evGW0 from r2SCAN run on YSc3O6 (Ibca) finished: evGW0 direct band gap = 6.94 eV
evGW0 from r2SCAN run on Au2GeO3 (P2_12_12_1, No. 19) finished: evGW0 direct band gap = 1.73 eV
evGW0 from r2SCAN run on Sn3GeO8 (Immm, No. 71) finished: evGW0 direct band gap = 3.21 eV
evGW0 from r2SCAN run on PtSi3P2 (P1, No. 1) finished: evGW0 direct band gap = 1.77 eV
evGW0 from r2SCAN run on ZnGa2GeN4 (Pmn2_1, No. 31) finished: evGW0 direct band gap = 3.67 eV [measured: ZnGa2GeN4 (alloy, P63mc): band gap 3.02 eV]
evGW0 from r2SCAN run on SnGe2O6 (C2/c) finished: evGW0 direct band gap = 5.63 eV
evGW0 from r2SCAN run on La4O4Se3 (Amm2, No. 38) finished: evGW0 direct band gap = 2.92 eV [measured: band gap 1.9 eV (powder, diffuse reflectance)]
evGW0 from r2SCAN run on MgZnSn2As4 (magnesium zinc tin arsenide) (I-4, No. 82) finished: evGW0 direct band gap = 1.11 eV
evGW0 from r2SCAN run on CuPt-ordered InGaP2 (R3m) finished: evGW0 direct band gap = 1.67 eV [measured: band gap 1.8 eV (CuPt-ordered, 298 K, spontaneously ordered sample, approximate value)]
evGW0 from r2SCAN run on MgZn2Se3 (magnesium zinc selenide) (Cc, No. 9) finished: evGW0 direct band gap = 3.44 eV
evGW0 from r2SCAN run on Sr4(CN2)N2 (Pnma, No. 62) finished: evGW0 direct band gap = 2.56 eV
evGW0 from r2SCAN run on Zr3O3N2 (Cmcm) finished: evGW0 direct band gap = 4.76 eV
evGW0 from r2SCAN run on smithsonite (zinc carbonate) finished: evGW0 direct band gap = 8.36 eV
evGW0 from r2SCAN run on C6O3N6 (P6_3/m, No. 176) finished: evGW0 direct band gap = 5.45 eV
evGW0 from r2SCAN run on dimorphite (tetraarsenic trisulfide) finished: evGW0 direct band gap = 3.59 eV
evGW0 from r2SCAN run on tetragonal strontium molybdate finished: evGW0 direct band gap = 6.58 eV